formula & space group & case & measured & functional & remark & result \\
\hline
(110) cubic RuRhGa$_{2}$ surface & Fm-3m, #225 & 4.2 Å thick layer & - & PBE & - & density of states within about 0.2 eV of the Fermi level 1.229 states/eV per atom \\
(111) cubic copper surface & Fm-3m, #225 & 8.3 Å thick layer & Cu (Fm-3m): mean surface energy = 1.78 J/m² & EAM (force field) & - & surface energy 1.24 J/m² \\
monoclinic ZrTi$_{3}$N$_{4}$ & C2/m, #12 & - & - & PBEsol & - & volume 10.0 Å³ per atom \\
(11-20) trigonal InAlNSb surface & P3m1, #156 & 7.8 Å thick layer & - & r2SCAN & - & ionization potential 4.72 eV \\
(111) cubic molybdenum surface & Im-3m, #229 & 6.3 Å thick layer & Mo (Im-3m): mean surface energy = 1.96 J/m² (at melting point) & BLYP & doubtful: it includes the strain energy of another functional's geometry & surface energy 2.45 J/m² \\
orthorhombic Zr$_{2}$GeSiO$_{8}$ & Cmm2, #35 & neutral point defect Va$_\text{Zr}$ (site 2 of 2), supercell size: 24 atoms, reference: pure elements & - & r2SCAN & doubtful: it includes the strain energy of another functional's geometry & formation energy 16.14 eV \\
monoclinic Ti$_{2}$IrPdSi$_{4}$ & Pm, #6 & neutral point defect Va$_\text{Ir}$, 32 atoms per supercell & - & PBE & - & density of states within about 0.4 eV of the Fermi level 0.499 states/eV per atom \\
(110) tetragonal MoGeSi surface & I4mm, #107 & 9.2 Å thick layer & - & r2SCAN & - & density of states within about 0.2 eV of the Fermi level 0.477 states/eV per atom \\
delafossite silver aluminate & R-3m, #166 & neutral point defect Va$_\text{O}$, supercell size: 28 atoms, reference: pure elements & - & PBEsol & doubtful: it includes the strain energy of another functional's geometry & formation energy 4.98 eV \\
trigonal bismuth triiodide & P-31m, #162 & free-standing 2D crystal, 1L & bulk BiI3 (R-3): smallest direct gap = 1.96 eV (single crystal, spectroscopic ellipsometry) & HSE06 & - & computed smallest direct gap 3.506 eV \\
Si3Ge2C7 & Cm & - & - & PET-MAD-S 1.6 (machine-learned potential) & - & volume 11.5 Å³ per atom \\
BaPtSi3 & I4mm & (100) surface, 8.8 Å film & - & WC & - & work function 3.36 eV \\
GaAl3P2As2 & P1 & Ti substituting for Al (next to 1 As and 3 P), 1 in 12 & - & PBEsol & - & lattice constant a 3.951 Å; lattice constant b 6.837 Å; lattice constant c 6.820 Å; mean distance from the doped site to its 4 nearest neighbours 2.436 Å; change in volume per atom 0.547 % \\
Mo$_{4}$S$_{3}$Te$_{5}$ & - & point defect As$_\text{Te}$ (site 2 of 5) in a sheet, 10% As doping & - & PBEsol & - & height between the outermost atoms 10.92 Å; mean distance from the doped site to its 3 nearest neighbours 2.555 Å; change in area per atom -0.672 % \\
hexagonal NbReB$_{4}$ & P-6m2, #187 & neutral point defect Va$_\text{Nb}$, supercell size: 48 atoms, reference: pure elements & - & MACE-MPA-0 (machine-learned potential) & - & formation energy 4.51 eV \\
(110) zinc-blende gallium nitride surface & - & 6.3 Å thick layer & - & Stillinger-Weber (force field) & - & surface energy 2.42 J/m² \\